{"compound": "SnZrTe4", "space_group": "Cmc21, orthorhombic", "method": "r²SCAN+rVV10", "calculated electronic band gap [eV]": 0.34}
{"compound": "Al5Ni2Pt2Ru", "space_group": "P4mm, tetragonal", "method": "r2SCAN meta-GGA", "calculated electronic band gap [eV]": 0.00}
{"compound": "CoO(10-10) surface", "space_group": "P63mc, hexagonal", "system": "film 14.9 angstroms in thickness", "method": "r2SCAN meta-GGA", "remark": "not the ground state", "calculated electronic band gap [eV]": 0.00}
{"compound": "Cu2O(101) surface", "space_group": "P43212, tetragonal", "system": "film 3.5 angstroms in thickness", "expt.": "bulk Cu2O (cuprite, Pn-3m): band gap = 2.17 eV", "method": "r²SCAN+D3(BJ)-ATM", "remark": "doubtful: the cells may differ in a second way, such as a distortion that only some of them made, so their differences needn't come from the stated change", "calculated electronic band gap [eV]": 0.00}
{"compound": "CdPo(110) surface", "space_group": "F-43m, cubic", "system": "film 14.2 angstroms in thickness", "method": "r²SCAN+D3(BJ)", "calculated electronic band gap [eV]": 0.76}
{"compound": "PtTiSe4", "space_group": "C2/m, monoclinic", "method": "optB88-vdW", "calculated electronic band gap [eV]": 0.16}
{"compound": "Zr2HfSc(001) surface", "space_group": "Pnma, orthorhombic", "system": "film 19.2 angstroms in thickness", "method": "GGA-PBEsol", "calculated electronic band gap [eV]": 0.00}
{"compound": "NbRbCl6", "space_group": "R-3, rhombohedral", "method": "N12-SX", "calculated electronic band gap [eV]": 3.56}
{"compound": "In2TeSe", "space_group": "Cm", "system": "sheet, 2 layers", "method": "HISS", "calculated electronic band gap [eV]": 1.93}
{"compound": "Ni2As(111) surface", "space_group": "Fm-3m, cubic", "system": "film 6.2 angstroms in thickness", "method": "r²SCAN+rVV10", "calculated electronic band gap [eV]": 0.00}
{"compound": "TaWS4", "space_group": "Pmmn", "method": "HSE06+D3(BJ)", "calculated electronic band gap [eV]": 0.00}
{"compound": "IrCuS2", "space_group": "P21/m, monoclinic", "method": "HSE12", "calculated electronic band gap [eV]": 2.23}
{"compound": "ZnCoLa(10-10) surface", "space_group": "P-62m, hexagonal", "system": "film 18.2 angstroms in thickness", "method": "GGA-PBEsol", "calculated electronic band gap [eV]": 0.00}
{"compound": "CrSbS3(001) surface", "space_group": "Pnma, orthorhombic", "system": "film 12.5 angstroms in thickness", "expt.": "bulk CrSbS3 (Pnma): band gap = 0.9 eV (resistivity against temperature)", "method": "r2SCAN meta-GGA", "calculated electronic band gap [eV]": 1.09}
{"compound": "AlB2-type UB2(10-11) surface", "system": "film 11.0 angstroms in thickness", "expt.": "bulk UB2 (P6/mmm): band gap = 0 eV (a metal, no gap)", "method": "HISS", "calculated electronic band gap [eV]": 0.00}
{"compound": "Ni3Y2(110) surface", "space_group": "Cmce, orthorhombic", "system": "film 4.4 angstroms in thickness", "method": "HSE06 hybrid DFT", "calculated electronic band gap [eV]": 0.00}